Task: estimate the GGA-PBE result for the (11-20) surface of rhombohedral LaOF (R-3m) (8.0 Å film) (remark: doubtful: it includes the strain energy of another functional's geometry).
Answer: surface energy 0.8 J/m²

Task: estimate the GGA-PBEsol result for the (001) surface of rock-salt HfC (Fm-3m) (11.5 Å film).
Answer: work function 4.3 eV
In the lab, HfC (Fm-3m) shows a work function of 3.4 eV.

Q: What does PET-OMat-S (machine-learned potential) give for stannite CCdTS (I-42m, tetragonal)?
A: The volume is 22 Å³ per atom.

Task: estimate the r2SCAN meta-GGA result for the (11-20) surface of BeCdZnSe3 (P3m1) (7.9 Å film).
Answer: mean distance to the nearest neighbour 2.339 Å, distance between the film's outermost nuclei 7.003 Å and shortest distance between two atoms 2.157 Å

Task: estimate the optB88-vdW result for a neutral sulfur vacancy (next to 1 Mo and 2 Ta) in a sheet of Mo1 S6 Ta1 W1 (27-site supercell).
Answer: density of states within about 0.4 eV of the Fermi level 0.403 states/eV per atom

Task: estimate the PET-OMat-S (machine-learned potential) result for chalcopyrite copper aluminum sulfide.
Answer: volume 19 Å³ per atom
As measured, it has a volume of 18.57 Å³/atom (diffraction).

Task: estimate the GGA-PBEsol result for the Hf2 N3 Ti1(100) surface (C2/m, monoclinic) (13.2 Å thick film).
Answer: surface energy 1.8 J/m²

Task: estimate the GGA-PBE result for the rock-salt lead(II) selenide(001) surface (15.3 Å thick film) (remark: doubtful: it includes the strain energy of another functional's geometry).
Answer: surface energy 0.2 J/m²

Task: estimate the GGA-PBEsol result for the C2 Ta1 V1(11-20) surface (R-3m, rhombohedral) (6.2 Å thick film).
Answer: density of states within about 0.2 eV of the Fermi level 0.582 states/eV per atom

Task: estimate the PET-OMat-S (machine-learned potential) result for the (110) surface of MgTiAgTl (F-43m) (4.8 Å film).
Answer: surface energy 0.7 J/m²

Task: estimate the GGA-PBEsol result for neutral sodium on the arsenic site in As1 Na1 Zn1 (P4/nmm, tetragonal) (24-atom simulation cell, +2.25% equibiaxial strain parallel to (001)).
Answer: mean outward shift of the defect site's first shell of neighbours -0.146 Å and largest shift of a host atom 0.521 Å

Q: What does GFN1-xTB (tight binding) give for Ga4Al4N2As5P (Cm)?
A: The shear modulus (Hill average) is 34.54 GPa, the Young's modulus (Hill average) is 87.84 GPa, the highest zone-centre vibration of the computed cell is 463.1 cm⁻¹, the energy of mixing from Ga2Al2NP3 and Ga2Al2NAs3 in the Cm structure is -5.420 meV/atom, the Poisson's ratio (Hill average) is 0.272 and the Vickers hardness (empirical estimate) is 5.216 GPa.

Q: What does MACE-MPA-0+D3(BJ) (machine-learned potential) give for O7 Ta1 Y3 (Cmcm, orthorhombic)?
A: The volume is 13 Å³ per atom.
Experiment gives O7 Ta1 Y3 (C2221) a volume of 13.17 Å³/atom (diffraction).

Q: What does r2SCAN meta-GGA give for AlInGaAs3 (Cc)?
A: The formation energy is -0.5 eV per atom.

Q: What does GGA-PBE give for a neutral Li interstitial in TiSiN2O (Cc) (30-atom cell)?
A: The net spin moment of the cell is 1 μB and the largest spin moment on one atom is 0.294 μB.

Q: What does rSCAN give for Ag (elemental silver)?
A: The density of states within about 0.4 eV of the Fermi level is 0.267 states/eV per atom.